Simulation summary

Fe$_{2}$PdPt (110) (space group Pmmm, orthorhombic), thickness t = 6.5 Å; DFT (PBE); density of states within about 0.2 eV of the Fermi level 0.852 states/eV per atom; spin polarisation near the Fermi level -65.88 %; largest spin moment on one atom 3.035 μB
Hf$_{2}$N$_{3}$Ti (001) (space group Immm, orthorhombic), thickness t = 4.7 Å; DFT (PBEsol); mean distance to the nearest neighbour 2.143 Å; distance between the film's outermost nuclei 2.955 Å; shortest distance between two atoms 2.134 Å
PbBr$_{2}$ (plumbous bromide) (space group P6$_{3}$mc, hexagonal), neutral Br antisite on the Pb site, 24 atoms per supercell; HSE06@PBE; computed widest gap near the Fermi level 2.080 eV; computed gap between filled and empty levels 0.757 eV; net spin moment of the cell 3 μB; largest spin moment on one atom 0.849 μB; vs observed: undoped PbBr2 (Pnma): optical gap = 3.97 eV (8 K, polarized reflectance)
Fe$_{6}$Mn (100) (space group C2/m, monoclinic), thickness t = 8.9 Å; DFT (PBE); net moment 2.23 μB/atom
C (carbon) (space group R$\bar{3}$m, rhombohedral), 2D form, 1 ML; rev-vdW-DF2; cleavage energy 0.32 J/m2
Cs2HfCl6 (space group Fm-3m); DFT (PBEsol); computed widest gap near the Fermi level 4.135 eV; computed gap between filled and empty levels 4.135 eV; vs observed: optical gap = 5.6 eV (powder, photoluminescence excitation maximum of the intrinsic 375 nm emission)
fcc aluminium (110), thickness t = 5.7 Å; WC; computed band gap 0.00 eV; vs observed: bulk Al (Fm-3m): band gap = 0 eV (a metal, no gap)
AlN (space group Fm-3m); DFT (PBE); highest zone-centre vibration of the computed cell 704.9 cm⁻¹
BaClF$_{2}$IPb (space group Pm, monoclinic); PBE+D3(BJ); mean electron mass 0.77 m_e
Ge$_{5}$N$_{8}$Si (space group I$\bar{4}$, tetragonal), Bi atom occupying a Ge lattice site (site 2 of 2), Bi doping level: 10%; DFT (PBE) (remark: doubtful: the moment doesn't fit the electron count, so bands are partly filled on this k-mesh); net spin moment of the cell 0.778 μB; largest spin moment on one atom 0.101 μB
BaTiO$_{3}$ (barium metatitanate) (space group P4mm, tetragonal), F atom occupying an O lattice site (5-fold site), 1-in-18 doping, with -2.4% equibiaxial strain parallel to (001); SevenNet-0 (machine-learned potential); substitution energy -0.38 eV
AgSrZn$_{2}$ (110) (space group P4/mmm, tetragonal), thickness t = 7.3 Å; PBE+D3; work function 3.05 eV
hexagonal-diamond germanium (11$\bar{2}$0) (space group P6$_{3}$/mmc, hexagonal), hydrogen-terminated film, 4.0 Å thick; DFT (PBEsol); ionization energy 5.40 eV
ZnTe (zinc telluride) (space group F$\bar{4}$3m, cubic), (110)-oriented surface, thickness t = 13.0 Å; DFT (PBE); computed smallest direct gap 1.784 eV; vs observed: bulk ZnTe (F-43m): band gap = 2.2 eV (approximate)
Hf$_{2}$TiY$_{2}$Zr$_{3}$ (space group Fmm2, orthorhombic); PET-OMat-S (machine-learned potential); shear modulus (Hill average) 42.46 GPa; Young's modulus (Hill average) 106.7 GPa; highest zone-centre vibration of the computed cell 192.6 cm⁻¹; energy of mixing from YHfZr2 and YHfTi2 in the Pmm2 structure 11.29 meV/atom
Al$_{4}$CoIr (space group P4/mmm, tetragonal); r2SCAN meta-GGA; density of states within about 0.4 eV of the Fermi level 0.336 states/eV per atom
Al$_{6}$Ni$_{2}$TaTi$_{3}$ (100) (space group P2/m, monoclinic), thickness t = 20.2 Å; DFT (PBE) (remark: doubtful: it includes the strain energy of another functional's geometry); surface energy 1.60 J/m2
Li$_{2}$MgMn$_{3}$O$_{8}$ (space group R$\bar{3}$m, rhombohedral); DFT (PBE); largest spin moment on one atom 2.466 μB; vs observed: Li2MgMn3O8 (cation-ordered cubic spinel, P4332): ordered moment = 3 μB (powder, for Mn, 1.8 K, SQUID magnetisation isotherm up to 7 T)
rock-salt titanium(IV) carbide (110) (space group Fm$\bar{3}$m, cubic), thickness t = 12.3 Å; DFT-LDA; work function 4.25 eV; vs observed: work function = 3.7 eV ((110) face)
AlGa$_{3}$In$_{2}$Sb$_{6}$ (space group P31m, trigonal); DFT (PBEsol); volume 30.6 Å³/atom
MgNbO$_{6}$Ta (space group P4$_{2}$nm, tetragonal), neutral Ta antisite on the Nb site, 36 atoms per supercell; r2SCAN meta-GGA; mean outward shift of the defect site's first shell of neighbours 0.001 Å; largest shift of a host atom 0.004 Å
SSb$_{2}$SeTe, neutral Te vacancy (3-fold site) in a sheet, 20 atoms per supercell; DFT (PBEsol) (remark: doubtful); ionization energy 4.98 eV
SiGe (space group R3m), (11-20) surface, 13.9 Å film, hydrogen-capped; DFT (PBE); distance between the film's outermost nuclei other than H 11.92 Å; shortest distance between two atoms other than H 2.363 Å
Ga2AsSb (space group P3m1), (11-20) surface, 4.2 Å film; HSE06+D4; ionization energy 5.70 eV